Computed values

YSc5N6 (space group C2/m) / DFT-PBEsol / calculated E_gap: 0.0 eV
HgBaF4 (space group R-3m) / PBE0@PBE / calculated E_gap: 5.1 eV
SnSiO4 (space group Cmmm), +1.6% uniaxial strain along [100], other dimensions held / PBE0@PBE / calculated E_gap: 4.5 eV
CdZnSSe (space group Pmm2), +2.4% uniaxial strain along [010] / HSE06@PBE / calculated E_gap: 1.9 eV; vs observed: Cd0.5Zn0.5S0.5Se0.5 (wurtzite, P63mc): band gap = 2.45 eV (film, 300 K, optical transmission)
NaGeI3 (space group Pm-3m) / TPSS / calculated E_gap: 0.5 eV
spinel CdIn2O4 (space group Fd-3m), -3% biaxial strain in the (110) plane / HSE06@PBE / calculated E_gap: 2.3 eV
Ni9FeMn2 (space group Cmmm), +2% biaxial strain in the (001) plane / DFT (LDA) / calculated E_gap: 0.0 eV
rubidium chloride (space group Pm-3m), +0.5% biaxial strain in the (110) plane / GW (G₀W₀@LDA) / calculated E_gap: 7.7 eV; vs observed: unstrained RbCl (Fm-3m): band gap = 8.3 eV
Co3MoLi4P4 (space group Amm2) / DFT-PBE / calculated E_gap: 0.0 eV
stannite copper cadmium tin selenide, -2.4% biaxial strain in the (001) plane / DFT-PBE / calculated E_gap: 0.0 eV; vs observed: unstrained Cu2CdSnSe4 (stannite, I-42m): band gap = 0.94 eV (direct)
LiNaC2 (space group Imm2), +3% biaxial strain in the (010) plane / B3LYP / calculated E_gap: 5.3 eV
Re3Te2Se2Br, 2D form, +1% biaxial strain in its plane / HSE06@PBE / calculated E_gap: 1.6 eV
Ti4CN3 (space group Cmmm) / DFT-PBEsol / calculated E_gap: 0.0 eV
cubic PbTiO3 (space group Pm-3m) / PBE0 / calculated E_gap: 3.4 eV
BiSbSe2Te, 2D form / HSE06@PBE / calculated E_gap: 1.4 eV
Ni2PAs (space group C2/m), +0.8% biaxial strain in the (100) plane / DFT-PBEsol / calculated E_gap: 0.0 eV